Calculated properties

Crystal  Space group  System  expt.  Theory  Remark  Cell volume per atom [Å3/atom]
matlockite-type BaFBr  P4/nmm  -  volume 25.20 Å³/atom (diffraction)  PET-OMat-S+D3(BJ) (machine-learned potential)  -  26
Mo1 Ru3  P6_3/mmc  -  -  DFT-r2SCAN  -  14
Al1 Ga2 In1 O6  Cm  3 GPa  -  DFT-PBE  -  11
C5 Hf2 Ti2 W1  R3m  under uniaxial strain of +0.75% in the [1-100] direction  -  MACE-MPA-0 (machine-learned potential)  -  11
Ca3 Mn2 O7  Cmcm  (001) biaxial strain, ε = -2.4%  unstrained Ca3 Mn2 O7 (Cmcm): volume 11.21 Å³/atom (diffraction)  DFT-PBEsol  -  11
Ag4 Br1 Cl4 Cs2 I1  Pm  -  -  CHGNet 0.3.0 (machine-learned potential)  -  34
molybdenum phosphide (MoP)  P6_3/mmc  (0001) biaxial strain, ε = +3%  unstrained MoP (P-6m2): volume 14.35 Å³/atom (diffraction)  rev-vdW-DF2  -  15
Al2 As5 Ga2 In1  I-4m2  -  -  PBE+D3(BJ)  -  24
Cd3 Ge1 In2 O8  Cm  under uniaxial strain of -1% in the [100] direction  -  MACE-MPA-0 (machine-learned potential)  -  14
Pt3 Se10 Ti2  P-3m1  (11-20) biaxial strain, ε = -1.5%  -  PBE+D3(BJ)  -  20
K1 Nb2 O6 Sc1  Amm2  -  -  DFT-PBE  -  13
molybdenum sulfide selenide (MoSeS)  C2/m  (100) biaxial strain, ε = +1%  -  GFN1-xTB (tight binding)  doubtful: it relaxed to a cell whose proportions differ from the given one's by over 8%  19
In4 S3 Se3  P2/m  (001) biaxial strain, ε = +1.5%  -  PBE+D3(BJ)  -  25
Nb1 O6 Ru1 Sr2  I4/m  -  -  MACE-MPA-0 (machine-learned potential)  -  13
Mn3 O6 Rb4  P-1  -  -  PBE+U  -  21
B1 Sc3 Sn1  Pm-3m  -  volume 19.10 Å³/atom (diffraction)  DFT-r2SCAN  -  20
C1 Ge2 Hf1 Si2  Cm  -  -  DFT-r2SCAN  -  18
Co1 Ni3 O4  P2/m  under uniaxial strain of +0.75% in the [100] direction  -  PET-OMat-S (machine-learned potential)  -  10
disilicon carbide (Si2C)  P3m1  6 GPa  -  MEAM (force field)  doubtful: it relaxed to a cell whose proportions differ from the given one's by over 8%  12
Al2 B3 Sb5  R3m  1.5 GPa  -  DFT-PBE  -  22
C1 Fe4 O1 V4  Pmmm  -  -  DFT-PBEsol  doubtful  11
Ca3 Pb1  Pm-3m  (110) biaxial strain, ε = +1%  -  DFT-PBEsol  -  32
carbon (C)  Fmmm  under uniaxial strain of +2% in the [100] direction  unstrained C (Fmmm): volume 8.74 Å³/atom (diffraction)  GFN1-xTB (tight binding)  -  9
Cr1 O6 W1  P4cc  -  -  PET-MAD-S 1.6 (machine-learned potential)  -  13